First-principles data

HSE06+D3 predicts that N (Immm) (remark: doubtful) has a hole effective mass (harmonic mean over directions) of 5.923 mₑ.
HSE06 predicts that hexagonal SrCsCO3F (P-6m2) (-1% (11-20) biaxial strain) has a mean atomic volume of 18 Å3/atom.
HSE06@PBE gives rhombohedral AlBN2 (R3m) a theoretical Eg^dir of 5.365 eV.
MACE-MPA-0 (machine-learned potential) predicts that monoclinic InAg3P2O8 (C2/m) (+1.5% (001) biaxial strain) has an energy relative to the unstrained structure of 1.856 meV per atom and a mean in-plane stress σ∥ (positive = tensile) of 1.463 GPa.
LDA predicts that hexagonal Co6MoTi (P-6m2) (under 4 GPa pressure) has a DOS within ~0.2 eV of EF of 0.931 states/eV per atom.
r2SCAN gives LaCoO3 (R-3c) (-0.5% biaxial strain in the (0001) plane) a mean atomic volume of 11 Å3/atom. Experiment gives unstrained LaCoO3 (Pm-3m) a volume of 11.15 Å³/atom (diffraction).
r2SCAN predicts that rhombohedral zinc metastannate (ZnSnO3) (R32) has a me* of 0.22 mₑ.
HSE06 gives CaAl2SiO6 (Cc) a theoretical Eg^dir of 6.726 eV.
r²SCAN+rVV10 gives orthorhombic C6H2I2N2O (P212121) (remark: doubtful: the result may have an error that comes from the set-up or the analysis) a me* of 6.25 mₑ.
PBEsol predicts that tetragonal magnesium molybdate (MgMoO4) (I41/a) (remark: without LO-TO splitting) has a highest-frequency Γ mode without LO–TO splitting of 857 1/cm.
PBEsol+DMFT gives orthorhombic Ti2FeSi2 (Immm) (strained +3% in shear between [001] and [010]) a largest paramagnetic-state d-shell local moment at long times of 0.335 μ_B, a max. d-shell μ_inst of 1.749 μ_B and a quasiparticle mass renormalization of 1.314.
PBEsol predicts that tetragonal AgPd5P (P4/mmm) has an optical reflectivity at a wavelength of 589 nm of 57.03 %, a 589 nm refractive index of 2.466, a k (589 nm) of 3.308 and a k (193 nm) of 1.491.